Simulation summary

| Crystal | Symmetry | System | Functional | Mean atomic volume [Å³ per atom] | observed |
|---|---|---|---|---|---|
| beta-SbO2 | - | uniaxial strain ε = +1.6% along [001] | DFT-PBEsol | 12.9 | unstrained SbO2 (C2/c): volume 12.66 Å³/atom (diffraction) |
| rock-salt LiBr | Fm-3m | - | SCAN | 20.6 | volume 20.81 Å³/atom (diffraction) |
| half-Heusler LiZnAs | - | - | CHGNet 0.3.0 (machine-learned potential) | 17.8 | - |
| Nb5CN4 | #166 | under 3 GPa | PET-OMAD-S (machine-learned potential) | 10.5 | - |